HSE06+D3(BJ) gives O3 S1 (space group P2₁/c, No. 14) (+2% isotropic strain within the (010) plane) a calculated band gap E_g of 7.79 eV. HSE06 predicts that KLaF4 (space group P4/mmm) (on the lattice of RbLaF4) has a calculated band gap E_g of 8.51 eV. MS2 gives As1 Ge1 Mg1 P1 (space group I2₁2₁2₁, No. 24) a calculated band gap E_g of 1.65 eV. DD-RSH-CAM+SOC predicts that SrPbWMoO8 (space group I-4) has a calculated band gap E_g of 5.38 eV. HSE12 predicts that ordered Sn₀.₁Si₀.₉ (space group Imm2, No. 44) has a calculated band gap E_g of 0.91 eV. HSE06 predicts that Ag3 F7 Si1 (space group Cm, No. 8) has a calculated band gap E_g of 2.85 eV. optB86b-vdW gives B3 N4 Sc1 (space group P4̄m2, No. 115) (same cell size and shape as AlB₃N₄) a calculated band gap E_g of 0.23 eV. MS-PBEl predicts that TiGeO4 (space group I-4m2) has a calculated band gap E_g of 2.81 eV. As measured, Mg0.25Zn0.75O (alloy, P63mc) has a band gap of 3.83 eV (film, optical absorption). r2SCAN predicts that ordered Mg₀.₂₅Zn₀.₇₅O (space group P4̄m2, No. 115) has a calculated band gap E_g of 1.70 eV. HSE06 predicts that Ag3 La2 Pt1 (space group Pmm2, No. 25) has a calculated band gap E_g of 0.00 eV. HSE06 gives As1 C2 Ta3 (space group P6₃/mmc, No. 194) a calculated band gap E_g of 0.00 eV. HSE06 predicts that Ba2 O5 Sc2 (space group P4/mmm, No. 123) (same cell size and shape as Ba₂In₂O₅) has a calculated band gap E_g of 2.91 eV.